First-principles data

## cubic barium fluoride
rVV10 results
remark: without LO-TO splitting
top optical phonon: 247 cm⁻¹
lab value: highest zone-centre phonon 240.9 cm⁻¹ (fluorite, single crystal, 300 K, Raman spectroscopy)

## CsCl-type CsBr (space group Pm-3m)
HSEsol results
remark: without LO-TO splitting
top optical phonon: 70 cm⁻¹
lab value: highest zone-centre phonon 76.39 cm⁻¹ (measured phonon dispersion)

## pyrochlore La2Hf2O7 (space group Fd-3m)
HSE06 results
remark: without LO-TO splitting
top optical phonon: 761 cm⁻¹
lab value: highest zone-centre phonon 755 cm⁻¹ (pyrochlore, powder, highest Raman-active mode, F2g, Raman spectroscopy)

## xenotime holmium phosphate
vdW-DF3-opt2 results
remark: without LO-TO splitting
top optical phonon: 1032 cm⁻¹
lab value: highest zone-centre phonon 1055 cm⁻¹ (295 K, micro-Raman)